Simulation summary

Calculations on trigonal Hf3FeCo2 (No. 164) with r2SCAN yield an average DOS within approximately ±0.4 eV of the Fermi level of 0.441 states/eV per atom, a spin polarisation in the vicinity of the Fermi level of 50.90 % and a largest local spin magnetic moment μ_spin of 1.342 Bohr magnetons.
Calculations on Nb_V in tetragonal V4Al5 (No. 139) (substitution level 1/12) with r2SCAN yield an average DOS within approximately ±0.4 eV of the Fermi level of 0.643 states/eV per atom.
Calculations on a nanosheet of ordered PtSe1.5Te0.5 with HLE17 yield an electron affinity (EA) of 6.13 eV.
Calculations on BaAl4O7 (P63/m) with PBEsol yield a GH of 87.98 GPa, an aggregate Young's modulus Y (VRH) of 222.9 GPa, a C11 of 278.7 GPa, a C12 of 121.4 GPa, a C13 of 76.95 GPa and a C33 of 325.1 GPa.
With LDA, we obtain for ilmenite-type NaMnCl3 a volume per atom of 21.3 Å³/atom. In experiments on NaMnCl3 (R-3), the volume is 23.36 Å³/atom (diffraction).
Calculations on Pt_Nb in trigonal Ba3SrNb2O9 (No. 164) (substitution level 1/4) with PET-OMat-S (machine-learned potential) yield a ΔE_sub of 7.89 eV.
With r2SCAN, we obtain for neutral V_O (site 10 of 12) in triclinic PbBi3Fe3TiO12 (No. 1) (40-atom supercell) (remark: not the ground state) a maximum displacement of a host atom from its unrelaxed position of 0.345 Å.
Calculations on Ge_C (site 2 of 2) in trigonal Mo2C (No. 162) (substitution level 1/9) with HSEsol yield an average DOS within approximately ±0.4 eV of the Fermi level of 0.488 states/eV per atom.
With LDA, we obtain for the orthorhombic SrSeO3 (100) surface (No. 62) (film 12.5 angstroms in thickness) (remark: doubtful: it includes the strain energy of another functional's geometry) a surface energy per unit area of 0.39 J/m2.
With r2SCAN+rVV10+SOC, we obtain for Li_Pd in tetragonal MgPtPd2 (No. 123) (substitution level 1/16) an average DOS within approximately ±0.4 eV of the Fermi level of 0.708 states/eV per atom.
With HSE06, we obtain for the rhombohedral Bi2S3 (0001) surface (No. 167) (film 9.3 angstroms in thickness) an electron affinity (EA) of 3.39 eV.
Calculations on Ta3GaN (Cmcm) with PET-OMat-S (machine-learned potential) yield a GH of 79.37 GPa, an aggregate Young's modulus Y (VRH) of 211.9 GPa, a νH of 0.335, a polycrystalline longitudinal sound velocity of 4.729 km s⁻¹, a transverse elastic wave velocity in the polycrystal of 2.356 km s⁻¹ and a Debye temperature ΘD from the average sound velocity of 322.4 K.
Calculations on rhombohedral ordered In0.8Al0.2As0.6Sb0.4 (No. 160) with PET-OMat-S (machine-learned potential) (remark: without LO-TO splitting) yield a highest-frequency Γ mode without LO–TO splitting of 296 cm⁻¹.
With PBEsol+DMFT, we obtain for cubic Ti6Sn2O (No. 225) a largest lasting magnetic moment of any d shell in the paramagnetic regime of 0.335 Bohr magnetons, a largest equal-time local magnetic moment of any d shell of 1.684 Bohr magnetons and a mass enhancement m*/m of 1.405.
With r2SCAN, we obtain for the tetragonal Hf2Ta2NbC5 (001) surface (No. 139) (film 11.2 angstroms in thickness) an average DOS within approximately ±0.2 eV of the Fermi level of 0.299 states/eV per atom.
Calculations on the tetragonal LaSc2In3 (101) surface (No. 123) (film 10.3 angstroms in thickness) with r2SCAN yield a WF of 3.46 eV.
Calculations on the (100) surface of SrAgAl2Si (Imm2) (8.4 Å film) with LDA (remark: doubtful: it includes the strain energy of another functional's geometry) yield a surface energy per unit area of 1.16 J/m2.
Calculations on Bi_Si in trigonal Mg2SiO4 (No. 164) (substitution level 1/6) with r2SCAN yield a ΔE_sub of 8.21 eV.
Calculations on Pd_Cd in wurtz-stannite Cu2CdSiS4 (substitution level 1/4) with PBEsol+DMFT yield a largest lasting magnetic moment of any d shell in the paramagnetic regime of 0.089 Bohr magnetons and a largest equal-time local magnetic moment of any d shell of 0.536 Bohr magnetons.
Calculations on the trigonal Ru2Co3Ni (11-20) surface (No. 156) (film 7.8 angstroms in thickness) with HSEsol yield a largest local spin magnetic moment μ_spin of 2.159 Bohr magnetons.
Calculations on trigonal Zr3PtNiAuZn3 (No. 143) with r2SCAN+SOC yield an average DOS within approximately ±0.4 eV of the Fermi level of 0.553 states/eV per atom.
With r2SCAN+SOC, we obtain for neutral Mg_La in cubic Mg2LaAg (No. 216) (64-atom supercell, elemental reference states) (remark: doubtful: it includes the strain energy of another functional's geometry) a ΔEf of 1.37 eV.
With r2SCAN, we obtain for Na4MgSi2Se6 (C2) an a of 7.651 Å, a unit-cell edge length b of 11.86 Å and a c-axis lattice parameter of 7.052 Å.
Calculations on the (11-20) surface of KLiS (P63/mmc) (6.2 Å film) with r2SCAN yield a surface energy per unit area of 0.56 J/m2.
Calculations on a neutral Sn-on-Ge antisite in a sheet of Ge2SnF8 (33-atom cell) with vdW-DF2 (remark: doubtful) yield a VBM depth below vacuum of 7.38 eV.
Calculations on the monoclinic ordered Hg0.5Zn0.5S0.5Se0.5 (010) surface (No. 6) (film 10.1 angstroms in thickness) with vdW-DF2 yield a VBM depth below vacuum of 5.93 eV.
Calculations on monoclinic Ba6Ge2O (No. 14) with HISS (remark: doubtful) yield a calculated width of the largest electronic gap close to EF of 0.368 eV and a calculated HOMO-LUMO gap of 0.368 eV.
Calculations on the tetragonal CoTi2Si2 (100) surface (No. 127) (film 11.8 angstroms in thickness) with HSE06 (remark: doubtful: it includes the strain energy of another functional's geometry) yield a surface energy per unit area of 2.53 J/m2.
Calculations on the tetragonal SnCdSe2 (110) surface (No. 123) (film 11.6 angstroms in thickness) with r2SCAN yield a WF of 4.22 eV.
With PBEsol, we obtain for the tetragonal LuMn2Ge2 (100) surface (No. 139) (film 3.8 angstroms in thickness) a surface energy per unit area of 1.87 J/m2.
Calculations on a nanosheet of monoclinic ordered Sn0.5Ge0.5Se2 (No. 15) (number of layers: 1) with rVV10 yield an electron affinity (EA) of 5.72 eV.
Calculations on S_B in hexagonal Pt2B (No. 194) (substitution level 1/8) with PBEsol yield an average DOS within approximately ±0.4 eV of the Fermi level of 0.448 states/eV per atom.